{"formula": "PbCdSe2", "sg": "R-3m, no. 166", "xc": "DFT-PBEsol", "elastic constant C33 [GPa]": 86.50, "elastic constant C44 [GPa]": 30.17, "Poisson's ratio (Hill average)": 0.325, "longitudinal speed of sound in a polycrystal [km/s]": 3.486, "transverse speed of sound in a polycrystal [km/s]": 1.774, "elastic Debye temperature [K]": 201.7}
{"formula": "SrPd2Si2", "sg": "I4/mmm, no. 139", "xc": "DFT-PBEsol", "elastic constant C33 [GPa]": 153.2, "elastic constant C44 [GPa]": 60.03, "Poisson's ratio (Hill average)": 0.300, "longitudinal speed of sound in a polycrystal [km/s]": 5.037, "transverse speed of sound in a polycrystal [km/s]": 2.692, "elastic Debye temperature [K]": 340.8}
{"formula": "CuInTe2", "sg": "I-42d", "case": "at 3 GPa", "measured": "CuInTe2 (I-42d): longitudinal speed of sound = 3.52 km/s (at room temperature, by ultrasonic pulse-echo, on a polycrystal); CuInTe2 (I-42d) at ambient pressure: transverse speed of sound = 1.853 km/s (polycrystal, 295 K, ultrasonic pulse-echo), Debye temperature = 195 K (calorimetric, specific heat); CuInTe2 (I-42d) at ambient pressure: Poisson's ratio = 0.313", "xc": "DFT-PBEsol", "elastic constant C33 [GPa]": 80.98, "elastic constant C44 [GPa]": 28.88, "Poisson's ratio (Hill average)": 0.357, "longitudinal speed of sound in a polycrystal [km/s]": 3.804, "transverse speed of sound in a polycrystal [km/s]": 1.795, "elastic Debye temperature [K]": 197.7}
{"formula": "CaPd2As2", "sg": "I4/mmm, no. 139", "measured": "Debye temperature = 276 K (ThCr2Si2-type, collapsed tetragonal, single crystal, calorimetric, low-temperature heat capacity)", "xc": "DFT-PBEsol", "elastic constant C33 [GPa]": 157.7, "elastic constant C44 [GPa]": 34.57, "Poisson's ratio (Hill average)": 0.362, "longitudinal speed of sound in a polycrystal [km/s]": 4.433, "transverse speed of sound in a polycrystal [km/s]": 2.061, "elastic Debye temperature [K]": 260.9}
{"formula": "W2NbC3", "sg": "P-6m2, no. 187", "xc": "DFT-PBEsol", "elastic constant C33 [GPa]": 893.0, "elastic constant C44 [GPa]": 215.8, "Drude plasma energy (mean over directions) [eV]": 3.990, "Drude plasma energy (in the basal plane) [eV]": 4.613, "Drude plasma energy (along c) [eV]": 2.282, "resistivity times mean free path, ρλ (mean over directions) [10⁻¹⁶ Ω m²]": 14.18}
{"formula": "LaCdGe", "sg": "P63mc", "xc": "DFT-PBEsol", "elastic constant C33 [GPa]": 66.26, "elastic constant C44 [GPa]": 47.67, "Drude plasma energy (mean over directions) [eV]": 3.416, "Drude plasma energy (in the basal plane) [eV]": 3.523, "Drude plasma energy (along c) [eV]": 3.190, "resistivity times mean free path, ρλ (mean over directions) [10⁻¹⁶ Ω m²]": 15.67}
{"formula": "TaNbN", "sg": "P4/nmm, no. 129", "xc": "DFT-PBEsol", "elastic constant C33 [GPa]": 428.1, "elastic constant C44 [GPa]": 94.31, "Drude plasma energy (mean over directions) [eV]": 5.364, "Drude plasma energy (in the basal plane) [eV]": 6.235, "Drude plasma energy (along c) [eV]": 2.931, "resistivity times mean free path, ρλ (mean over directions) [10⁻¹⁶ Ω m²]": 9.151}
{"formula": "Cu2TlS2", "sg": "I4/mmm", "xc": "DFT-PBEsol", "elastic constant C33 [GPa]": 68.33, "elastic constant C44 [GPa]": 16.40, "Poisson's ratio (Hill average)": 0.316, "longitudinal speed of sound in a polycrystal [km/s]": 3.324, "transverse speed of sound in a polycrystal [km/s]": 1.725, "elastic Debye temperature [K]": 218.2}
{"formula": "YNi2Si2", "sg": "I4/mmm", "xc": "DFT-PBEsol", "elastic constant C33 [GPa]": 238.5, "elastic constant C44 [GPa]": 88.42, "Poisson's ratio (Hill average)": 0.284, "longitudinal speed of sound in a polycrystal [km/s]": 6.434, "transverse speed of sound in a polycrystal [km/s]": 3.531, "elastic Debye temperature [K]": 480.0}
{"formula": "OsO2", "sg": "P42/mnm", "xc": "DFT-PBEsol", "elastic constant C33 [GPa]": 690.8, "elastic constant C44 [GPa]": 103.2, "Poisson's ratio (Hill average)": 0.363}
{"formula": "WTaGe2Si2", "sg": "P4/mmm, no. 123", "xc": "DFT-PBEsol", "elastic constant C33 [GPa]": 422.4, "elastic constant C44 [GPa]": 187.0, "Drude plasma energy (mean over directions) [eV]": 3.932, "Drude plasma energy (in the basal plane) [eV]": 4.431, "resistivity times mean free path, ρλ (mean over directions) [10⁻¹⁶ Ω m²]": 21.63, "resistivity times mean free path, ρλ (in the basal plane) [10⁻¹⁶ Ω m²]": 17.29}
{"formula": "ScInN2", "sg": "R3m", "case": "+1.6% biaxial strain in the (0001) plane", "xc": "DFT-PBEsol", "elastic constant C33 [GPa]": 205.8, "elastic constant C44 [GPa]": 39.39, "energy relative to the unstrained cell [meV/atom]": 6.184, "mean in-plane stress, positive in tension [GPa]": 4.167, "Poisson's ratio (Hill average)": 0.337, "longitudinal speed of sound in a polycrystal [km/s]": 6.094}
{"formula": "InBNAs", "sg": "R3m, no. 160", "xc": "DFT-PBEsol", "elastic constant C33 [GPa]": 293.5, "elastic constant C44 [GPa]": 44.58, "Poisson's ratio (Hill average)": 0.269, "longitudinal speed of sound in a polycrystal [km/s]": 5.896, "transverse speed of sound in a polycrystal [km/s]": 3.312, "elastic Debye temperature [K]": 446.8}
{"formula": "YTiGa", "sg": "P4/nmm, no. 129", "xc": "DFT-PBEsol", "elastic constant C33 [GPa]": 116.7, "elastic constant C44 [GPa]": 41.11, "Drude plasma energy (mean over directions) [eV]": 2.631, "Drude plasma energy (in the basal plane) [eV]": 2.820, "Drude plasma energy (along c) [eV]": 2.206, "resistivity times mean free path, ρλ (mean over directions) [10⁻¹⁶ Ω m²]": 16.65}
{"formula": "Nb3MoN4", "sg": "P-6m2, no. 187", "xc": "DFT-PBEsol", "elastic constant C33 [GPa]": 639.1, "elastic constant C44 [GPa]": 157.8, "Poisson's ratio (Hill average)": 0.277, "longitudinal speed of sound in a polycrystal [km/s]": 8.249, "transverse speed of sound in a polycrystal [km/s]": 4.579, "elastic Debye temperature [K]": 698.3}
{"formula": "BeTaSi", "sg": "P6_3/mmc, no. 194", "xc": "DFT (LDA)", "elastic constant C33 [GPa]": 332.8, "elastic constant C44 [GPa]": 144.5, "Poisson's ratio (Hill average)": 0.232, "longitudinal speed of sound in a polycrystal [km/s]": 6.179, "transverse speed of sound in a polycrystal [km/s]": 3.648, "elastic Debye temperature [K]": 520.7}
{"formula": "ScInGaN3", "sg": "P3m1, no. 156", "xc": "DFT-PBEsol", "elastic constant C33 [GPa]": 398.3, "elastic constant C44 [GPa]": 94.88, "Poisson's ratio (Hill average)": 0.278, "longitudinal speed of sound in a polycrystal [km/s]": 7.119, "transverse speed of sound in a polycrystal [km/s]": 3.947, "elastic Debye temperature [K]": 588.3}
{"formula": "In2BP2As", "sg": "I-4m2", "xc": "DFT-PBEsol", "elastic constant C33 [GPa]": 139.3, "elastic constant C44 [GPa]": 38.01, "Poisson's ratio (Hill average)": 0.322, "Vickers hardness (empirical estimate) [GPa]": 4.881, "longitudinal speed of sound in a polycrystal [km/s]": 4.951, "transverse speed of sound in a polycrystal [km/s]": 2.539}
{"formula": "MgZn2O3", "sg": "P3m1, no. 156", "xc": "DFT-PBEsol", "elastic constant C33 [GPa]": 225.2, "elastic constant C44 [GPa]": 34.94, "Poisson's ratio (Hill average)": 0.364, "longitudinal speed of sound in a polycrystal [km/s]": 6.353, "transverse speed of sound in a polycrystal [km/s]": 2.936, "elastic Debye temperature [K]": 432.5}
{"formula": "CaGaSnH", "sg": "P3m1, no. 156", "xc": "DFT-PBEsol", "elastic constant C33 [GPa]": 58.22, "elastic constant C44 [GPa]": 30.13, "Poisson's ratio (Hill average)": 0.215, "longitudinal speed of sound in a polycrystal [km/s]": 4.324, "transverse speed of sound in a polycrystal [km/s]": 2.604, "elastic Debye temperature [K]": 318.2}
{"formula": "defect chalcopyrite ZnAl2Se4", "case": "in the CdAl2Se4 lattice", "xc": "DFT-PBEsol", "elastic constant C33 [GPa]": 48.21, "elastic constant C44 [GPa]": 31.29, "Poisson's ratio (Hill average)": 0.205, "longitudinal speed of sound in a polycrystal [km/s]": 3.843, "transverse speed of sound in a polycrystal [km/s]": 2.340, "elastic Debye temperature [K]": 262.2}
{"formula": "Li3Al2", "sg": "R-3m, no. 166", "xc": "DFT-PBEsol", "elastic constant C33 [GPa]": 91.24, "elastic constant C44 [GPa]": 29.27, "Poisson's ratio (Hill average)": 0.152, "longitudinal speed of sound in a polycrystal [km/s]": 7.505, "transverse speed of sound in a polycrystal [km/s]": 4.807, "elastic Debye temperature [K]": 625.6}
{"formula": "InScAl2N4", "sg": "I-4, no. 82", "xc": "DFT-PBEsol", "elastic constant C33 [GPa]": 202.6, "elastic constant C44 [GPa]": 110.1, "Poisson's ratio (Hill average)": 0.316, "longitudinal speed of sound in a polycrystal [km/s]": 7.651, "transverse speed of sound in a polycrystal [km/s]": 3.967, "elastic Debye temperature [K]": 570.2}
{"formula": "Mg3ZnO4", "sg": "P4/mmm, no. 123", "case": "-2.4% (001) biaxial strain", "xc": "DFT-PBEsol", "elastic constant C33 [GPa]": 255.0, "elastic constant C44 [GPa]": 123.2, "energy relative to the unstrained cell [meV/atom]": 12.09, "mean in-plane stress, positive in tension [GPa]": -8.584, "Poisson's ratio (Hill average)": 0.236, "longitudinal speed of sound in a polycrystal [km/s]": 8.669}
{"formula": "CaSi2", "sg": "I41/amd", "xc": "DFT-PBEsol", "elastic constant C33 [GPa]": 185.2, "elastic constant C44 [GPa]": 44.93, "Poisson's ratio (Hill average)": 0.274, "longitudinal speed of sound in a polycrystal [km/s]": 6.484, "transverse speed of sound in a polycrystal [km/s]": 3.620, "elastic Debye temperature [K]": 441.9}
{"formula": "HfSiC2", "sg": "P3m1, no. 156", "xc": "DFT-PBEsol", "elastic constant C33 [GPa]": 238.8, "elastic constant C44 [GPa]": 43.89, "Poisson's ratio (Hill average)": 0.340, "longitudinal speed of sound in a polycrystal [km/s]": 5.885, "transverse speed of sound in a polycrystal [km/s]": 2.895, "elastic Debye temperature [K]": 411.2}
{"formula": "w-BN", "sg": "P63mc", "case": "at 16 GPa", "measured": "BN (F-43m): Poisson's ratio = 0.12 (single crystal, dense-aggregate value from single-crystal elastic constants); BN (wurtzite, P63mc) at ambient pressure: longitudinal speed of sound = 16000 m/s, or 16 km/s (orientational average, inelastic X-ray scattering), transverse speed of sound = 11450 m/s (orientational average, inelastic X-ray scattering), Debye temperature = 1400 K (300 K)", "xc": "DFT-PBEsol", "elastic constant C33 [GPa]": 1176, "elastic constant C44 [GPa]": 349.7, "Poisson's ratio (Hill average)": 0.144, "longitudinal speed of sound in a polycrystal [km/s]": 16.56, "transverse speed of sound in a polycrystal [km/s]": 10.68, "elastic Debye temperature [K]": 1958}
{"formula": "TaMo3N4", "sg": "P-6m2, no. 187", "xc": "DFT-r2SCAN", "elastic constant C33 [GPa]": 765.4, "elastic constant C44 [GPa]": 249.7, "Poisson's ratio (Hill average)": 0.233, "longitudinal speed of sound in a polycrystal [km/s]": 7.973, "transverse speed of sound in a polycrystal [km/s]": 4.704, "elastic Debye temperature [K]": 715.7}
{"formula": "CaCu5-type YCu5", "xc": "DFT-PBEsol", "elastic constant C33 [GPa]": 216.7, "elastic constant C44 [GPa]": 50.91, "Poisson's ratio (Hill average)": 0.323, "longitudinal speed of sound in a polycrystal [km/s]": 4.963, "transverse speed of sound in a polycrystal [km/s]": 2.538, "elastic Debye temperature [K]": 348.7}
{"formula": "BaZn2Si2", "sg": "I4/mmm, no. 139", "xc": "DFT-PBEsol", "elastic constant C33 [GPa]": 124.8, "elastic constant C44 [GPa]": 66.82, "Poisson's ratio (Hill average)": 0.205, "longitudinal speed of sound in a polycrystal [km/s]": 5.077, "transverse speed of sound in a polycrystal [km/s]": 3.094, "elastic Debye temperature [K]": 376.4}
{"formula": "AlB2-type ZrB2", "sg": "P6/mmm", "measured": "C33 = 436 GPa (single crystal, 300 K, rectangular parallelepiped resonance), C44 = 248 GPa (hexagonal), Poisson's ratio = 0.144 (298 K)", "xc": "DFT-PBEsol", "elastic constant C33 [GPa]": 450.4, "elastic constant C44 [GPa]": 262.7, "highest zone-centre vibration of the computed cell [cm⁻¹]": 782.9, "Poisson's ratio (Hill average)": 0.136, "longitudinal speed of sound in a polycrystal [km/s]": 9.607, "transverse speed of sound in a polycrystal [km/s]": 6.234}
{"formula": "GaInP2", "sg": "P3m1, no. 156", "xc": "DFT-PBEsol", "elastic constant C33 [GPa]": 159.2, "elastic constant C44 [GPa]": 32.52, "Poisson's ratio (Hill average)": 0.271, "Vickers hardness (empirical estimate) [GPa]": 5.945, "longitudinal speed of sound in a polycrystal [km/s]": 5.274, "transverse speed of sound in a polycrystal [km/s]": 2.954}